YScPd2 in Fm-3m, cubic, point defect Pd_Y^{0}, 32-atom cell, from the pure elements
functional: GGA-PBEsol
remark: doubtful
ΔEf: 0.67 eV

Hf6Sn2Ge, (10-10) film, about 13 Å thick (on the ordered crystal's own axes), with Pb for the outermost Sn
functional: HSE
E_vac − EF: 3.94 eV

WTi3O8 in Pmm2, neutral O vacancy (site 1 of 6), 24-atom cell
functional: r²SCAN
density of states within about 0.4 eV of the Fermi energy: 0.030 states/eV per atom
total spin magnetic moment of the cell: 0.000 μB
largest local spin magnetic moment μ_spin: 0.000 μB

Sc5SiSe2S2 in C2/m
functional: LDA
computed electronic band gap: 0.00 eV

Sn2Ge5 in P1, neutral Sn vacancy (site 2 of 4), 28-atom cell
functional: r²SCAN
mean radial shift ⟨Δr⟩ of the defect's first neighbours (negative if inward): -0.424 angstrom
largest displacement of a host atom: 0.556 angstrom

HfZrSn in P4/nmm, tetragonal
functional: GGA-PBEsol
formation energy: -0.47 eV/atom

NbWRu2O8 in Pmmm, orthorhombic, point defect Va_Ru^{0} (site 2 of 2), 36-atom cell
functional: LAK
density of states within about 0.4 eV of the Fermi energy: 0.543 states/eV per atom

Zr2Ti2CrN5 in I4/mmm, tetragonal, (110) surface, 6.6 Å film
functional: r2SCAN+rVV10
remark: doubtful: it includes the strain energy of another functional's geometry
surface energy γ: 1.60 J m⁻²

HfTi2O6 in P1, triclinic, point defect Va_O^{0} (site 1 of 6), 36-atom cell
functional: r2SCAN+rVV10
total spin magnetic moment of the cell: 2 μB
largest local spin magnetic moment μ_spin: 0.468 μB

AgCNS in Pnnm, orthorhombic, point defect Se_N, 12.5% Se
functional: LDA
remark: doubtful
computed largest energy gap near the Fermi level: 0.982 eV
experiment: AgCNS (C2/c): band gap = 3.4 eV (powder, nanostructure, diffuse reflectance)

WIrO6 in Fm-3m, cubic, point defect Mo_W, 1 in 4
functional: r2SCAN+rVV10
remark: doubtful: the cells may be in different spin or electronic states, so their differences needn't come from the stated change
density of states within about 0.4 eV of the Fermi energy: 0.403 states/eV per atom

BaGeP2 in I-42d
functional: PET-OMAD-S (machine-learned potential)
formation energy: -0.57 eV/atom

NiCu in C2/m
functional: r²SCAN
magnetic moment per atom: 0.20 μB/atom

NbMo3Al2C2 in P3m1, trigonal
functional: vdW-DF3-opt1
density of states within about 0.4 eV of the Fermi energy: 0.523 states/eV per atom

BaIrSnGe in P4/nmm, tetragonal, point defect Pd_Ir, 1 in 8
functional: r²SCAN
density of states within about 0.4 eV of the Fermi energy: 0.450 states/eV per atom

Co2AlSi2 in P-3m1, trigonal, point defect Be_Si, 16.7% Be
functional: vdW-DF3-opt2
density of states within about 0.4 eV of the Fermi energy: 0.529 states/eV per atom

Nb2MoCrN4 in C2/m
functional: PBEsol+DMFT
maximum PM-phase persistent d-shell moment: 2.619 μB
highest instantaneous on-site magnetic moment of the d electrons: 2.898 μB

Pd2AuBi4 in R-3m
functional: LDA
computed electronic band gap: 0.00 eV

SrSbO2Cl in P21/m, (010) surface, 8.3 Å film
functional: r2SCAN+rVV10
computed electronic band gap: 3.52 eV

delta-Pd2Al3 in P-3m1, trigonal, point defect Sb_Pd, 1 in 12
functional: r²SCAN
density of states within about 0.4 eV of the Fermi energy: 0.199 states/eV per atom

LiZrNiIn in F-43m, cubic, point defect In_Ni^{0}, 32-atom cell, from the pure elements
functional: GGA-PBEsol
ΔEf: 2.72 eV

ScInO in R-3m, (10-11) surface, 11.8 Å film
functional: r²SCAN
E_vac − EF: 3.46 eV

beta-CoAl, point defect Ru_Co, 1 in 16
functional: GGA-PBEsol
ΔE_sub: -0.16 eV

BaLaAgO4 in I4mm, tetragonal
functional: GGA-PBEsol
remark: doubtful: it relaxed to a cell whose proportions differ from the given one's by over 8%
density of states within about 0.4 eV of the Fermi energy: 0.227 states/eV per atom